## EuTeS3 in R3c, No. 161
the Hubbard-I limit (on PBEsol, with multiplets scaled to measurement) results
valence state of the f-block ion (Hubbard-I limit): 2